Computed values

According to HSE06 hybrid DFT, a (001)-oriented surface of monoclinic Cu1 Ni1 Zr2 in #11 (d_slab = 11.9 Å) has a calculated band gap of 0.0 eV.
According to optB88-vdW, tetragonal Ba1 S2 Zn1 in #84 has a volume of 32 Å³ per atom.
According to B1WC, CaMgN12 in F222 has a calculated band gap of 4.3 eV.
At the DFT (PBEsol) level, a (010)-oriented surface of monoclinic Bi1 In3 Te1 in #11 (d_slab = 4.7 Å) shows a surface energy of 0.3 J/m².
At the DFT-LDA level, a (11-20)-oriented surface of hexagonal Ga2 Pd1 Pt1 Zr2 in #187 (d_slab = 11.2 Å) shows a density of states within about 0.2 eV of the Fermi level of 0.715 states/eV per atom.
According to rVV10, La substituting for Nb (site 1 of 3) in NbSe2 in P-6m2 (1 in 12) has a substitution energy of 0.1 eV.
According to r2SCAN meta-GGA, Cu incorporated on the Mn sublattice in orthorhombic K2 Mn1 Se2 in #72 (substituted fraction x = 1/6) (remark: not the ground state) has a net spin moment of the cell of 24 μB and a largest spin moment on one atom of 4.413 μB.
At the HISS level, a sheet of ZrP2O6F2 shows a calculated widest gap near the Fermi level of 7.138 eV and a calculated gap between filled and empty levels of 7.138 eV.
At the HSE06 hybrid DFT level, Cu incorporated on the Pd sublattice in antiperovskite Co₃PdN (substituted fraction x = 1/8) (remark: doubtful: the cell isn't fully relaxed) shows a substitution energy of 0.6 eV.
At the r2SCAN meta-GGA level, a neutral H interstitial defect in triclinic ordered PbS₀.₆₂₅Se₀.₃₇₅ in #2 (periodic cell with 32 atoms) shows a largest shift of a host atom of 0.359 Å.
According to DFT-LDA, a (100)-oriented surface of tetragonal Ga2 Mg1 Ti2 in #127 (d_slab = 10.4 Å) has a density of states within about 0.2 eV of the Fermi level of 0.942 states/eV per atom.
At the HSE06 hybrid DFT level, a neutral Ru-on-Hf antisite in trigonal Hf1 Ru3 Sc2 in #164 (periodic cell with 36 atoms) shows a density of states within about 0.4 eV of the Fermi level of 0.430 states/eV per atom.
At the r2SCAN meta-GGA level, hexagonal Pb1 S1 in #194 shows a volume of 27 Å³ per atom. Measurements on Pb1 S1 (Fm-3m) find a volume of 26.06 Å³/atom (250 K, diffraction).
At the WC level, a (010)-oriented surface of orthorhombic Cu2 Fe1 Pt3 in #65 (d_slab = 17.5 Å) shows a net magnetic moment of 0.7 μB per atom.
At the r2SCAN meta-GGA level, Bi incorporated on the Cd sublattice in wurtz-stannite Cu₂CdSnS₄ (substituted fraction x = 1/4) shows a lattice constant a of 7.926 Å, a lattice constant b of 6.661 Å, a lattice constant c of 6.541 Å, a mean distance from the doped site to its 4 nearest neighbours of 2.716 Å and a change in volume per atom of 1.792 %.
At the rVV10 level, a (110)-oriented film of Be1 Ge1 N2 (thickness: approx. 7 Å, indexing: ordered cell, substitution: Mg for outermost Be) shows an electron affinity of 3.3 eV.
At the r2SCAN+SOC level, Ba incorporated on the Cs sublattice (18-fold site) in monoclinic Bi2 Cs2 Pd1 in #15 (substituted fraction x = 1/12) (remark: doubtful: it includes the strain energy of another functional's geometry) shows a substitution energy of -0.2 eV.
At the DFT (PBEsol) level, triclinic Ca2 Cl1 Ge2 Hf2 O9 in #1 (pair arrangement: intermediate) shows an interaction energy of the pair (negative for attraction) of -2.194 eV.
According to HSE06 hybrid DFT, the (11-20) surface of In2CuAu3Sn3 in P3m1 (9.2 Å film) (remark: doubtful) has a density of states within about 0.2 eV of the Fermi level of 0.277 states/eV per atom.
At the PBEsol+SOC level, the (100) surface of D022 VPd3 in I4/mmm (3.8 Å film) (remark: not the ground state) shows a surface energy of 2.1 J/m².
According to HSEsol, a (110)-oriented surface of tetragonal C1 N3 Zr4 in #123 (d_slab = 6.9 Å) has a work function of 2.4 eV.
According to MACE-MPA-0 (machine-learned potential), Mg incorporated on the Sc sublattice in cubic Ni1 Ru1 Sc2 in #225 (substituted fraction x = 1/16) has a substitution energy of 1.0 eV.
At the HSE12s level, a (110)-oriented surface of Heusler ZrCo₂Al (d_slab = 10.6 Å) shows a calculated band gap of 0.0 eV.
According to optB86b-vdW, Cd substituting for Al in Nb4AlC3 in P63/mmc (25% Cd) has a density of states within about 0.4 eV of the Fermi level of 0.319 states/eV per atom.
At the HSE06 hybrid DFT level, a neutral H interstitial defect in tetragonal Hf2 Pd9 Zr1 in #123 (24-atom simulation cell, with respect to the elemental phases) (remark: doubtful: it includes the strain energy of another functional's geometry) shows a formation energy of 0.7 eV.
At the LAK level, orthorhombic Mg3 Se1 Te2 in #71 shows a volume of 25 Å³ per atom.
At the r2SCAN meta-GGA level, a (110)-oriented surface of tetragonal Ag2 Au3 in #139 (d_slab = 4.0 Å) shows a surface energy of 1.1 J/m².
At the DFT (PBEsol) level, a (101)-oriented surface of tetragonal Hf4 In5 Mg1 in #123 (d_slab = 9.2 Å) shows a surface energy of 1.5 J/m².
According to MACE-MPA-0 (machine-learned potential), monoclinic Co1 Te1 Y3 in #11 has a volume of 26 Å³ per atom.
According to DFT-LDA, a (100)-oriented surface of tetragonal Cd1 Sn1 Te4 Zn2 in #82 (d_slab = 16.3 Å) has an ionization potential of 5.1 eV.
According to rev-vdW-DF2, a (10-10)-oriented surface of β-NaN₃ (d_slab = 5.3 Å) (remark: doubtful: it includes the strain energy of another functional's geometry) has a surface energy of 0.5 J/m².
At the DFT (PBEsol) level, a neutral Sn-on-Te antisite (3-fold site) in monoclinic ordered Sn₀.₂Ge₀.₈Se₀.₆Te₀.₄ in #8 (periodic cell with 30 atoms) shows a mean outward shift of the defect site's first shell of neighbours of -0.103 Å and a largest shift of a host atom of 0.155 Å.